Simulation summary

At the PBEsol, Reuss's bound at 300 K level, HoAgCdZn (F-43m) shows a Reuss-averaged bulk modulus at room temperature (PBEsol) of 79.3 GPa.
At the r2SCAN meta-GGA level, FeTlOF2 (P4/mmm, No. 123) shows a density ρ of 7.69 g/cm^3, an energy above the convex hull of competing phases of 121 meV/atom and a cohesive energy of 4.20 eV atom⁻¹.
According to r²SCAN+U, Li2ZnUO4 (lithium zinc uranium oxide) (Cm, No. 8) has a magnetization M of 0.00 μB/atom.
At the HSE06 hybrid DFT level, In5As3S3 (Pmm2, No. 25) shows a calculated Eg of 0.97 eV.
According to r2SCAN meta-GGA, LuHfN2 (lutetium hafnium nitride) (R-3m, No. 166) has a density ρ of 12.90 g/cm^3, an energy above the convex hull of competing phases of -15 meV/atom, a cohesive energy of 7.09 eV atom⁻¹ and a density of states at the Fermi energy of 0.21 per eV per atom.
According to BSE on r²SCAN, Rb2LiAlH6 (rubidium lithium aluminum hydride) (Fm-3m, No. 225) has a linear dichroism in Li K-edge XAS of 0.000 Mb and a BSE depth of the lowest-energy Li K-edge XAS peak below the CBM of 0.6 eV.
According to r2SCAN meta-GGA, BaAg7O8 (barium silver oxide) (Pm-3, No. 200) has a magnetization M of 0.00 μB/atom.
At the r2SCAN meta-GGA level, HfBeB (hafnium beryllium boride) (I4_1md, No. 109) shows a magnetization M of 0.00 μB/atom.
At the r2SCAN meta-GGA level, divanadium hydride (I4_1/amd, No. 141) shows a maximum phonon frequency ω_max at the Gamma point (no NAC) of 1916 cm-1, a lowest optic-mode frequency ω_opt,min of 208 cm-1 and a frequency of H vibrating in phase with its periodic images of 1140 cm-1.
According to r2SCAN meta-GGA, LiInGa (Cmcm) has a density ρ of 5.51 g/cm^3, an energy above the convex hull of competing phases of 87 meV/atom, a cohesive energy of 2.48 eV atom⁻¹ and a density of states at the Fermi energy of 0.29 per eV per atom.
According to phonons alone in PBEsol, at 300 K, ThSbAs (P4/nmm, No. 129) has an electron mean free path at room temperature of 14.6 nm.
At the r2SCAN meta-GGA level, KLiBeF4 (potassium lithium beryllium fluoride) (R3, No. 146) shows a high-frequency dielectric constant of 1.75.
According to HSE06 hybrid DFT, AgCuSnS3 (silver copper tin sulfide) (Cc, No. 9) has a calculated Eg of 0.72 eV.
At the anisotropic Eliashberg theory in PBEsol level, Rh2S (rhodium sulfide) (Fm-3m, No. 225) shows a Tc (aniso. Eliashberg) of 8.0 K.
At the r²SCAN+D4 level, Ge2ICl7 (Cm, No. 8) shows a density ρ of 2.66 g/cm^3.
According to r2SCAN meta-GGA, Er3CuSiS7 (P63) has a volume of 19.6 A^3/atom.
At the r2SCAN meta-GGA level, K3Ag2Cl5 (potassium silver chloride) (Imm2, No. 44) shows a total (electronic + ionic) dielectric constant of 6.9.
According to r2SCAN meta-GGA, K2PtCl6-type rubidium hexachlorotellurate has a high-frequency dielectric constant of 3.32.
At the a learned potential, on a structure that the potential relaxed and DFT didn't level, Ca2PtN3 (P4/mbm) shows a MLIP-relaxed volume (no DFT relaxation) of 14.81 A^3/atom, an E_f (MLIP energy and geometry, not DFT-relaxed) of -0.298 eV atom⁻¹ and a machine-learned force field energy above the hull of competing phases (MLFF-optimised geometry, not optimised by DFT) of 261 meV/atom.
According to r2SCAN meta-GGA, Na5Mg2AlF12 (R3) has a density ρ of 3.02 g/cm^3, an energy above the convex hull of competing phases of 33 meV/atom and a cohesive energy of 4.57 eV atom⁻¹.
According to r2SCAN meta-GGA, sodium tantalate (R3m, No. 160) has a high-frequency dielectric constant of 4.57, a lowest zone-centre optical mode frequency of 30 cm-1, a maximum zone-center phonon frequency with LO-TO splitting of 875 cm-1 and a mean polar phonon frequency of 31 cm-1.
At the r2SCAN meta-GGA level, BaPt3P (P4mm) shows a magnetization M of 0.00 μB/atom.
According to r²SCAN+rVV10, δ-Pd2Al3 (P-3m1) has a density ρ of 6.18 g/cm^3, a cohesive energy of 4.81 eV atom⁻¹ and a density of states at the Fermi energy of 0.216 per eV per atom. Experiment gives it a density of 6.132 g/cm³ (X-ray).
According to r²SCAN+rVV10, Cs2Sn2O3 (cesium tin oxide) (I4/mmm, No. 139) (spin polarization neglected) has a volume of 25.5 A^3/atom. In experiments on Cs2Sn2O3 (Pnma), the volume is 26.63 Å³/atom (diffraction).